First-principles data

PBEsol gives the ZrNb3 (0 1 0) surface (Cmmm) (9.6-Å-thick slab) a mean NN distance of 2.809 angstrom, a height difference between the highest and lowest nuclei in the film of 7.527 angstrom and a smallest interatomic separation of 2.754 angstrom. PBE gives TiNb3C2N2 (P-6m2) a formation energy of -0.9 eV per atom. PBEsol gives a neutral vacancy on the Ga sublattice (V_Ga) (site 3 of 5) in InGa5P2As4 (Pm) (periodic cell with 24 atoms) an average outward breathing displacement of the defect's nearest neighbours of -0.216 angstrom and a maximum host-atom displacement of 0.296 angstrom. PBE predicts that D022 TiAl3 (I4/mmm) has a mean atomic volume of 16 Å³ per atom. PBEsol predicts that Pb4SnTeS4 (Cm) has a mixing enthalpy with respect to C2/m Pb4SnTe5 and C2/m Pb4SnS5 of 16.94 meV/atom. r2SCAN gives the L12 LiAl3 (1 1 1) surface (7.0-Å-thick slab) a specific surface energy of 0.8 J/m². r2SCAN+rVV10 gives the trigonal Te (0001) surface (9.9-Å-thick slab) a work function φ of 4.5 eV. When Te (P3121) is measured, the work function is 4.73 eV (thermal work function). PBEsol gives neutral interstitial Ga (Ga_i) in Ga4SeS3 (Pm) (periodic cell with 32 atoms) (remark: doubtful: the moment doesn't fit the electron count, so bands are partly filled on this k-mesh) a net spin magnetization integrated over the cell of 0.895 μ_B and a maximum site-projected spin moment of 0.149 μ_B. r2SCAN gives Br substituting for S in pyrite-type CdS2 (Pa-3) (1 in 16) (remark: doubtful) a net spin magnetization integrated over the cell of 1 μ_B. rev-vdW-DF2 gives a two-dimensional (2D) nanosheet of Zn2PI (R3m) (3 layers thick) (remark: doubtful: the result may have an error that comes from the set-up or the analysis) an electron affinity (EA) of 3.3 eV. PW91 gives the (110) surface of MnRh (Pm-3m) (16.9 Å film) a net magnetic moment μ of 2.1 μB/atom. LDA gives Cd6Hg2SeSTe6 (R3m) a ρ of 6.480 g/cc, a mean NN distance of 2.662 angstrom, a lattice parameter a of 8.924 angstrom, a c of 21.76 angstrom, a mean interatomic distance between selenium and its 4 nearest neighbouring atoms of 2.645 angstrom and a mean interatomic distance between sulfur and its 4 nearest neighbouring atoms of 2.566 angstrom. r2SCAN predicts that the Sc2GeHfO7 (0 1 0) surface (Cm) (8.8-Å-thick slab) has a theoretical direct band gap of 4.453 eV. HSE06@PBE gives the zinc-blende SnC (1 1 0) surface (slab thickness 7.2 Å, H-passivated) a theoretical band gap of 2.9 eV. TPSS gives hexagonal ZnTe (P6_3mc) a theoretical direct band gap of 1.315 eV. Experiment gives ZnTe (P63mc) a band gap of 2.3 eV (nanostructure, micro-photoluminescence of single nanowires at room temperature). PBE+D3(BJ) gives a neutral Zn vacancy in CuZnCl4 (P-4m2) (24-atom cell) an average outward breathing displacement of the defect's nearest neighbours of -0.212 angstrom and a maximum host-atom displacement of 0.417 angstrom. LDA predicts that a neutral vacancy on the Mn sublattice (V_Mn) in MnBi2Te4 (R-3m) (vs. pure elements, 28 atoms/cell) (remark: doubtful: it includes the strain energy of another functional's geometry) has an E_f of 0.2 eV. PBEsol predicts that AlInGa2P4 (I-42m) has a mean atomic volume of 21 Å³ per atom. PBEsol+D3(BJ) predicts that the Al2B2As3Sb (0 1 0) surface (Cm) (5.6-Å-thick slab) (remark: doubtful: it includes the strain energy of another functional's geometry) has a specific surface energy of 1.1 J/m². MACE-MPA-0 (machine-learned potential) predicts that neutral Co on the Al site (Co_Al) (next to 6 Co and 2 Ni) in Co2NiAl3 (P-3m1) (vs. pure elements, 36 atoms/cell) has an E_f of 1.6 eV. PBEsol predicts that a neutral vacancy on the Si sublattice (V_Si) in SnSiC2 (P3m1) (periodic cell with 36 atoms) has an average outward breathing displacement of the defect's nearest neighbours of 0.276 angstrom and a maximum host-atom displacement of 0.380 angstrom. PBE predicts that substitutional Si on the Ge site (Si_Ge) in argutite (GeO2) (sublattice concentration 1/8) has a lattice parameter a of 4.455 angstrom, a c of 2.880 angstrom, an average bond length at the dopant site (6 nearest neighbors) of 1.830 angstrom and a volume change per atom of -2.280 %. PBE predicts that a two-dimensional (2D) nanosheet of InCr2FeO4Cl4 (remark: not the ground state) has a net magnetic moment μ of 0.9 μB/atom. r2SCAN+D4 predicts that a two-dimensional (2D) nanosheet of In3Te2S (remark: doubtful) has an electron affinity (EA) of 4.2 eV. PET-OMAD-S (machine-learned potential) gives a neutral vacancy on the Al sublattice (V_Al) (site 4 of 5) in WMoAl10 (P312) (vs. pure elements, 36 atoms/cell) an E_f of 1.6 eV. optB88-vdW gives a two-dimensional (2D) nanosheet of NbS2Cl2 (C2/m) (2 layers thick) an electron affinity (EA) of 4.2 eV. PET-OMat-S (machine-learned potential) gives the AgCuAl2 (1 1 0) surface (P4mm) (9.9-Å-thick slab) a specific surface energy of 1.0 J/m². MACE-MPA-0 (machine-learned potential) predicts that substitutional In on the Na site (In_Na) in NaSn5 (P-42_1m) (sublattice concentration 1/4) has an energy of substitution of 0.6 eV. PBEsol predicts that a film with its surfaces parallel to the (001) planes of CuAuSn (approximately 13 Å thick, with Sb on the outermost Sn sites) has a work function φ of 4.7 eV. PET-MAD-S 1.6 (machine-learned potential) predicts that tetragonal BaO2 has a mean atomic volume of 16 Å³ per atom. In the lab, it shows a volume of 16.52 Å³/atom (diffraction). PBE gives CaMgWMoO8 (I-4) (remark: doubtful) a hole effective mass mh* harmonically averaged over directions of 2.068 mₑ. PBEsol gives a (110) film of MgRh (about 11 Å thick, with Ir for the outermost Rh) an electronic density of states near the Fermi level (within about 0.2 eV) of 0.962 states/eV per atom.